DFT results

According to DFT (PBEsol), the polar o-phase of Hf0.5Zr0.5O2 (Pca2_1) with Si substituting 3.12% of the cations and 1.56% of the O sites left vacant without charge compensation (zero pressure, one Zr16Hf15SiO63 SQS) (remark: not checked against measurements) has an a of 5.247 angstrom, a b lattice parameter of 5.024 angstrom and a cell length c of 5.062 angstrom.
At the DFT (PBEsol) level, layer-ordered aluminum-substituted ZrO2 in the polar oIII phase (Pca2_1, 12.5 cat.% dopant filling consecutive cation planes in turn normal to a, compensated by V_O on 3.12% of the O sublattice) (variable-cell relaxation to zero stress, Zr28Al4O62 supercell) (remark: not checked against measurements; the polar phase is strongly distorted) shows an a of 5.205 angstrom, a b lattice parameter of 5.017 angstrom and a cell length c of 5.062 angstrom.
According to DFT-LDA, rutile-type TiO2 with 1 Sn substituted for Ti per 8 formula units ((110) film at +2% biaxial strain, space group Cm, the ideal rutile cell's axes a ≤ b) (remark: not checked against measurements) has a lattice constant a of 4.599 angstrom, a b-axis lattice constant of 4.599 angstrom, a unit-cell dimension c of 3.012 angstrom, a cell volume divided by the number of formula units of 31.83 Å^3 and a maximum deviation from 90° of the angles between lattice vectors of 1.8 °.
According to r2SCAN meta-GGA, rock salt Al0.67Sc0.33N with In on 16.7% of the cation sites (stress-free, one quasi-random Al24Sc16In8N48 cell) (remark: not checked against measurements) has an a of 4.330 angstrom.
According to DFT (PBEsol), MgAl2 (space group I41/amd) has a lattice constant a of 4.1569 angstrom and a cell length c of 24.9605 angstrom.
According to r²SCAN+rVV10, a (001) superlattice of rutile TiO2 and SiO2 (1 and 3 cation planes in turn, stress-free, space group Cmmm, the ideal rutile cell's axes a ≤ b) (remark: not checked against measurements) has a lattice constant a of 4.278 angstrom, a b-axis lattice constant of 4.278 angstrom, a unit-cell dimension c of 2.751 angstrom, a cell volume divided by the number of formula units of 25.18 Å^3 and a maximum deviation from 90° of the angles between lattice vectors of 1.0 °.
According to DFT-LDA, Y-doped layered hexagonal GaN (33.3% of cation sites, layers held flat) (in-plane lattice fixed to that of wurtzite (0001) at +1% biaxial strain, one Ga32Y16N48 special quasirandom structure) (remark: not checked against measurements) has an a of 3.401 angstrom and a cell length c of 4.968 angstrom.
According to r²SCAN+rVV10, zincblende AlN containing compensating cation vacancies (2.08% of cation sites) and nitrogen vacancies (2.08% of nitrogen sites) (variable-cell relaxation to zero stress, Al47N47 supercell) has an a of 4.376 angstrom.
According to HSE06 (as a correction to r²SCAN forces), cubic zinc selenide has a lattice constant a of 5.701 angstrom. In the lab, it shows a = 5.668 Å (sphalerite, 298 K).
According to DFT (PBEsol), layered hexagonal (held flat) ZnO with Na on 25% of the cation sites and Ga on 25% of the cation sites (stress-free, one quasi-random Zn24Na12Ga12O48 cell) (remark: not checked against measurements) has an a of 3.527 angstrom and a cell length c of 4.376 angstrom.
At the DFT (PBEsol) level, Ca and Hf co-doped wurtzite GaN (8.33% and 8.33% of cation sites, respectively) (zero pressure, one Ga40Ca4Hf4N48 SQS) (remark: not checked against measurements) shows an a of 3.266 angstrom and a cell length c of 5.230 angstrom.
At the r2SCAN meta-GGA level, PdYGe (space group Imm2) (a < c < b) shows a lattice constant a of 4.379 angstrom, a b lattice parameter of 21.072 angstrom and a cell length c of 7.588 angstrom.
At the r2SCAN meta-GGA level, LuGe2 (space group Cmcm) (lattice parameters ordered b > a > c) shows a lattice constant a of 3.948 angstrom, a b lattice parameter of 15.801 angstrom and a cell length c of 3.840 angstrom.
At the r2SCAN meta-GGA level, Cd3Sc (space group P6_3/mmc) shows a lattice constant a of 6.338 angstrom and a cell length c of 4.852 angstrom. Experiment gives Cd3Sc (P63/mmc) a = 6.33, c = 4.853 Å (diffraction).
According to r²SCAN+rVV10, perovskite-structured SrSnO3 ((001) film, biaxial ε_∥ = +2%, SG Pnma, pc axes a ≤ b) (remark: not checked against measurements) has a lattice constant a of 4.118 angstrom, a b-axis lattice constant of 4.118 angstrom, a unit-cell dimension c of 3.978 angstrom, a cell volume divided by the number of formula units of 67.47 Å^3 and an average cation–anion–cation bond angle between linked octahedra of 158.1 °.
According to DFT (PBEsol), zinc blende Ga0.75Sc0.25N with O on 6.25% of the anion sites and compensating vacancies on 2.08% of the cation sites (zero pressure, one Ga35Sc12N45O3 SQS) (remark: not checked against measurements) has an a of 4.586 angstrom.
According to DFT (PBEsol), Pd5AgP (space group P4/mmm) has a lattice constant a of 3.9016 angstrom and a cell length c of 6.8472 angstrom.
At the r2SCAN meta-GGA level, polar orthorhombic (Pca2_1) ZrO2, Gd on 6.25% of cation sites, Ga on 6.25% of cation sites, compensating O vacancies on 3.12% of O sites (zero pressure, one Zr28Gd2Ga2O62 SQS) (remark: not checked against measurements) shows an a of 5.292 angstrom, a b lattice parameter of 5.093 angstrom and a cell length c of 5.128 angstrom.
According to r2SCAN meta-GGA, BaAg (space group Pnma) (axes b < c < a) has a lattice constant a of 8.754 angstrom, a b lattice parameter of 4.971 angstrom and a cell length c of 6.647 angstrom. In the lab, BaAg (Pnma) shows a = 8.657, b = 4.982, c = 6.651 Å (diffraction, on the paper's own axes).
At the DFT-LDA level, anatase TiO2:Al (4 Al replacing Ti, 2 O vacancies, 12-formula-unit cell) (one special quasirandom structure, stress-free, space group P1, axes of the ideal anatase cell ordered a ≤ b) (remark: not checked against measurements) shows a lattice constant a of 3.459 angstrom, a b-axis lattice constant of 3.766 angstrom, a unit-cell dimension c of 9.936 angstrom, a cell volume divided by the number of formula units of 32.09 Å^3 and a maximum deviation from 90° of the angles between lattice vectors of 7.3 °.
At the DFT-LDA level, Lu-doped layered hexagonal GaN (16.7% of cation sites, layers held flat) (in-plane lattice fixed to that of wurtzite (0001) at -3% biaxial strain, one Ga40Lu8N48 special quasirandom structure) (remark: not checked against measurements) shows an a of 3.141 angstrom and a cell length c of 5.751 angstrom.
At the DFT-LDA level, Mg and Zr co-doped wurtzite Al0.75Sc0.25N (4.17% and 4.17% of cation sites, respectively) (zero pressure, one Al32Sc12Zr2Mg2N48 SQS) (remark: not checked against measurements) shows an a of 3.240 angstrom and a cell length c of 4.938 angstrom.
According to r²SCAN+rVV10, polar orthorhombic (Pca21) HfO2 with Dy on 18.8% of the cation sites and compensating vacancies on 4.69% of the O sites (zero pressure, one Hf26Dy6O61 SQS) (remark: not checked against measurements; the polar phase is strongly distorted) has an a of 5.213 angstrom, a b lattice parameter of 5.100 angstrom and a cell length c of 5.124 angstrom.
According to DFT-LDA, Ce-doped polar orthorhombic Hf0.25Zr0.75O2 (Pca2₁) with Ce on 3.12% of cation sites (zero pressure, one Zr24Hf7CeO64 SQS) has an a of 5.215 angstrom, a b lattice parameter of 5.021 angstrom and a cell length c of 5.037 angstrom.
According to DFT-LDA, polar orthorhombic (Pca21) ZrO2 with Mg on 3.12% of the cation sites and compensating vacancies on 1.56% of the O sites ((111) growth plane, +1% biaxial strain, disorder represented by a single quasi-random Zr31MgO63 supercell) (remark: not checked against measurements) has an a of 5.227 angstrom, a b lattice parameter of 5.039 angstrom and a cell length c of 5.053 angstrom.
According to HSE06 hybrid DFT, Y/Ta co-substituted Pca2₁ HfO2 (Y on 6.25% of cation sites, Ta on 6.25% of cation sites) (zero pressure, one Hf28Y2Ta2O64 SQS) (remark: not checked against measurements) has an a of 5.252 angstrom, a b lattice parameter of 5.045 angstrom and a cell length c of 5.072 angstrom.
At the r²SCAN+rVV10 level, wurtzite AlN with Ca on 8.33% of the cation sites and Hf on 8.33% of the cation sites ((0001) film at 0% biaxial strain, one quasi-random Al40Ca4Hf4N48 cell) (remark: not checked against measurements) shows an a of 3.203 angstrom and a cell length c of 5.044 angstrom.
At the RPBE level, hcp Pb (space group P63/mmc) shows a lattice constant a of 3.584 angstrom and a cell length c of 5.965 angstrom. Measurements on it find a = 3.48, c = 5.59 Å (diffraction).
At the DFT-LDA level, Mg and Zr co-doped wurtzite AlN (16.7% and 16.7% of cation sites, respectively) ((0001) growth plane, +1% biaxial strain, disorder represented by a single quasi-random Al32Mg8Zr8N48 supercell) (remark: not checked against measurements) shows an a of 3.259 angstrom and a cell length c of 4.923 angstrom.
According to r2SCAN meta-GGA, NaCl-type Al0.83Sc0.17N with Gd substituting 12.5% of the cations (zero pressure, one Al34Sc8Gd6N48 SQS) (remark: not checked against measurements) has an a of 4.307 angstrom.
At the r²SCAN+rVV10 level, perovskite SrTiO3 ((001) film clamped to the lattice of SrRuO3, space group Cc, pseudocubic axes a ≤ b) (remark: not checked against measurements; its symmetry isn't settled) shows a lattice constant a of 3.910 angstrom, a b-axis lattice constant of 3.910 angstrom, a unit-cell dimension c of 3.885 angstrom, a cell volume divided by the number of formula units of 59.38 Å^3 and an average cation–anion–cation bond angle between linked octahedra of 172.8 °.
According to r2SCAN meta-GGA, indium-doped wurtzite Al0.75Sc0.25N (2.08% of cation sites) (zero pressure, one Al35Sc12InN48 SQS) (remark: not checked against measurements) has an a of 3.229 angstrom and a cell length c of 5.036 angstrom.